Calculated properties

Crystal	Symmetry	Case	Theory	Remark	Highest phonon wavenumber at q = 0 (without LO–TO splitting) [1/cm]	experiment
Te₂Se	P6₃mc	+2% uniaxial strain along [1-100]	LDA	without LO-TO splitting	192	-
CdCN₂	R3̄m	-	PET-OMat-S (machine-learned potential)	without LO-TO splitting	2027	-
B₅N₄P	I4̄	-	GGA-PBEsol	without LO-TO splitting	1052	-
MgPtSi	F-43m	-	HSE12	without LO-TO splitting	308	-
PbNb2O6	C2/m	-	HSE	without LO-TO splitting	860	-
CaSnO₂	Pmmn	-	GGA-PBEsol	without LO-TO splitting	682	-
Sr₂CN₂F₂	P3̄m1	-1% uniaxial strain along [1-100]	HISS	without LO-TO splitting	2205	-
Rh₅Zn	P4/mmm	+2.4% biaxial strain in the (001) plane, other dimensions held	HSE	without LO-TO splitting	214	-
CuZnHgBSe₄	I4̄	on the lattice of CuZnHgBS4	MACE-MPA-0 (machine-learned potential)	without LO-TO splitting	636	-
L10 CoPt	P4/mmm	+1.2% uniaxial strain along [110]	BEEF-vdW	without LO-TO splitting	203	-
BaCaZn₂Ge₂	P3̄m1	-	HSE	without LO-TO splitting	211	-
wurtzite ZnSe	-	-0.5% uniaxial strain along [11-20]	GGA-PBEsol	without LO-TO splitting	214	unstrained ZnSe (zinc blende, F-43m): highest zone-centre phonon = 205 cm⁻¹ (powder, 300 K, Raman scattering)
MgHfRhGa	F4̄3m	-	GGA-PBEsol	without LO-TO splitting	277	-
Sr₄SeTe₃	Cmmm	-	SevenNet-l3i5 (machine-learned potential)	without LO-TO splitting	140	-
LaCuSe2	R-3m	-	r²SCAN	without LO-TO splitting	318	-
L21 TiCu₂Al	-	+3% uniaxial strain along [110], other dimensions held	vdW-DF2	without LO-TO splitting	246	-
Ir₅RhSi₄	C2/m	-	PET-OMat-S (machine-learned potential)	without LO-TO splitting	459	-
NiAuPb₂	P3̄m1	-	PET-OMat-S (machine-learned potential)	without LO-TO splitting	187	-
MgAgGaSe₃	Cm	-	GGA-PBEsol	without LO-TO splitting	296	-
Ga₃P₂N	P3m1	-	GGA-PBEsol	without LO-TO splitting	572	-
Ga₄N₃P	Cm	-	PET-OMAD-S (machine-learned potential)	without LO-TO splitting	590	-
TiCuCoAl	F4̄3m	on the lattice of TiIrCoAl	PET-OMat-S (machine-learned potential)	without LO-TO splitting	282	-
Li₃VSe₂Te₂	Cmm2	on the lattice of Li3NbSe2Te2	MACE-MPA-0 (machine-learned potential)	without LO-TO splitting	398	-
blue gold (AuIn₂)	-	+1% biaxial strain in the (110) plane	PBEsol+D3	without LO-TO splitting	129	-